{"formula": "half-Heusler LiMgBi", "sg": "F-43m", "xc": "HSE06 hybrid DFT", "calculated band-gap energy [eV]": 0.71, "experiment": "band gap 0.4 eV (antifluorite type)"}
{"formula": "Ga₃ScN₄", "sg": "Pmn2₁, no. 31", "xc": "HSE06 hybrid DFT", "calculated band-gap energy [eV]": 3.79}
{"formula": "AlTlSe₂", "sg": "I4/mcm, no. 140", "xc": "HSE06+D3", "calculated band-gap energy [eV]": 0.85}
{"formula": "Cu₃LiGe₂O₆", "sg": "C2/m, no. 12", "xc": "r2SCAN meta-GGA", "calculated band-gap energy [eV]": 1.37}
{"formula": "CsCl-type RhHf", "case": "nonmagnetic calculation", "xc": "r2SCAN+rVV10", "calculated band-gap energy [eV]": 0.00, "experiment": "RhHf (phase not stated): band gap 0 eV (a metal, no gap)"}
{"formula": "Zn₅Mg₂Ge₄TeO₁₈", "sg": "P3, no. 143", "xc": "GGA-PBEsol", "calculated band-gap energy [eV]": 2.24}
{"formula": "NaAg2TaTe4", "sg": "I-42m", "xc": "HSE06 hybrid DFT", "calculated band-gap energy [eV]": 1.67}
{"formula": "stannite-type GaZn₂CuSe₄", "xc": "HSE06 hybrid DFT", "calculated band-gap energy [eV]": 1.86}
{"formula": "AuBaAs", "sg": "P6₃/mmc, no. 194", "xc": "HSE06 hybrid DFT", "calculated band-gap energy [eV]": 0.00}
{"formula": "PbFCl-type lanthanum fluoroselenide", "sg": "P4/nmm, no. 129", "xc": "r2SCAN+rVV10", "calculated band-gap energy [eV]": 1.60, "experiment": "band gap 2.3 eV (powder, diffuse reflectance)"}
{"formula": "Mg₈B₅N₁₀I", "sg": "Imma, no. 74", "xc": "HSE06 hybrid DFT", "calculated band-gap energy [eV]": 3.93}
{"formula": "RbYS2", "sg": "R-3m", "xc": "HSE06 hybrid DFT", "calculated band-gap energy [eV]": 3.30, "experiment": "RbYS2 (R-3m): band gap 4.04 eV (doped, band edge in photoluminescence excitation)"}